Computed values

| crystal | space group | system | experimental value | method | remark | result |
|---|---|---|---|---|---|---|
| ordered Hf0.5Zr0.5O2 | Cmmm, no. 65 | biaxially strained by +3% in the (001) plane | - | PBEsol | - | volume 13.1 Å^3/atom |
| K2TeOF4 | Cmcm | at 4.5 GPa | - | PBE | - | calculated E_gap 4.71 eV |
| ZnSnO3 (zinc metastannate) | R32, no. 155 | - | - | rigid-ion Morse (force field) | - | incompressibility 160 GPa |
| SrAl4 | I4/mmm, no. 139 | biaxially strained by +1.5% in the (110) plane | - | PW91 | - | density of electronic states g(E) within roughly 0.2 eV on either side of the Fermi level 0.267 states/eV per atom; E_strain 3.631 meV/atom; mean in-plane normal stress in the tension-positive convention 1.679 GPa |
| InSi2TaO8 | I-4m2, no. 119 | - | - | PBEsol | - | formation energy -2.61 eV atom⁻¹ |
| Ru3Pt2 | P-3m1, no. 164 | - | - | PBE | - | formation energy 0.68 eV atom⁻¹ |
| Ca2Ru2N3F3 | Fmm2 | - | - | SCAN | doubtful: it includes the strain energy of another functional's geometry | formation energy -1.39 eV atom⁻¹ |
| rock-salt cesium iodide | - | - | CsI (B2 (CsCl-type), Pm-3m): band gap 6.3 eV | PBE | - | calculated minimum direct energy gap 3.856 eV |
| B2 PdMn | - | biaxially strained by +1.5% in the (110) plane | unstrained PdMn (P4/mmm): ordered moment 4.4 μB (for Mn, neutron diffraction) | PBE | - | density of electronic states g(E) within roughly 0.4 eV on either side of the Fermi level 0.583 states/eV per atom; maximum local spin moment 3.824 μB |
| BaZnCO3F2 | P63/m, no. 176 | biaxially strained by +1.5% in the (10-10) plane | unstrained BaZnCO3F2 (P63/m): a = 4.852, c = 9.854 Å (diffraction) | PBEsol | - | cell parameter along the c axis 9.919 angstrom; D_calc 4.950 g cm⁻³; nearest-neighbor distance averaged over all atoms 1.750 angstrom; shortest center-to-vertex distance in the Zn coordination polyhedron 2.009 angstrom; maximum distance from Zn to its first-shell neighbors 2.024 angstrom; out-of-plane strain ε⊥ for the (10-10) orientation -1.096 % |
| cubic perovskite strontium hafnate | - | - | SrHfO3 (Pnma): band gap 6.1 eV (film, spectroscopic ellipsometry) | r²SCAN | - | calculated minimum direct energy gap 4.657 eV |
| orthorhombic CaCl2 | Pnnm | +2% biaxial strain in the (100) plane | unstrained CaCl2 (deformed rutile, Pnnm): static permittivity 10.5 | PBEsol | - | low-frequency dielectric constant 7.2 |
| FeCo3PdNi3 | P-4m2 | +1.2% uniaxial strain along [001] | - | SevenNet-0 (machine-learned potential) | - | volume 11.5 Å^3/atom |
| VWS4 | Cm | on the lattice of NbWS4 | - | PBE+D3(BJ) | - | nearest-neighbor distance averaged over all atoms 2.381 angstrom; V-site bond length averaged over the 6 nearest neighbours 2.377 angstrom |
| wurtzite CdS | P63mc | - | band gap 2.42 eV (bulk) | PBEsol | - | calculated E_gap 1.09 eV |
| NbMoReWS8 | Pmm2, no. 25 | under biaxial strain of +2% in the (010) plane, other dimensions fixed | - | r2SCAN+rVV10 | - | density of electronic states g(E) within roughly 0.4 eV on either side of the Fermi level 0.305 states/eV per atom |
| WMoO6 | P4/mmm | at 16 GPa | - | vdW-DF-cx | - | volume 13.1 Å^3/atom |
| K2NiF4-type Ba2ZrO4 | - | - | - | HSE06@PBE | - | calculated minimum direct energy gap 5.131 eV |
| fluorite-type cobalt disilicide | Fm-3m, no. 225 | ε_[111] = +1%, uniaxial | - | PBE | - | lowest optical phonon frequency at Γ (imaginary shown as negative) 317.2 cm⁻¹ |
| alpha-gallium orthophosphate | - | biaxially strained by +1% in the (0001) plane | unstrained GaPO4 (P3121): volume 12.74 Å³/atom (293 K, diffraction) | CHGNet 0.3.0 (machine-learned potential) | - | volume 14.1 Å^3/atom |
| Ga3TeSeS | - | sheet, ε_biax = +1.5% in plane | - | LDA | - | calculated E_gap 1.61 eV |
| Zr6Mn8Ni8Ge7 | Fm-3m, no. 225 | - | - | PBE | - | formation energy -0.43 eV atom⁻¹ |
| SiGeO4 | P21/c | - | - | r²SCAN | - | volume 8.5 Å^3/atom |
| TiZr2Si | R-3m, no. 166 | - | - | PBE | not the ground state | magnetic moment per atom 0.00 Bohr magnetons per atom |